Computed values

- MgAgInTe3 (space group Cm): optPBE-vdW (remark: without LO-TO splitting) highest zone-center phonon frequency 248 cm⁻¹
- ordered Si0.5Ge0.5 (space group R-3m, no. 166): PBEsol (remark: without LO-TO splitting) highest zone-center phonon frequency 481 cm⁻¹ [lab value: Si0.5Ge0.5 (diamond-type random alloy, Fd-3m): highest zone-centre phonon 490 cm⁻¹ (film, 300 K, Raman scattering)]
- Y4PAsBiSb (space group P2/m, no. 10): MACE-MPA-0 (machine-learned potential) (remark: without LO-TO splitting) highest zone-center phonon frequency 238 cm⁻¹
- Al4N3Sb (space group Pmm2), on the lattice of Al4N3As: HSE06 (remark: without LO-TO splitting) highest zone-center phonon frequency 731 cm⁻¹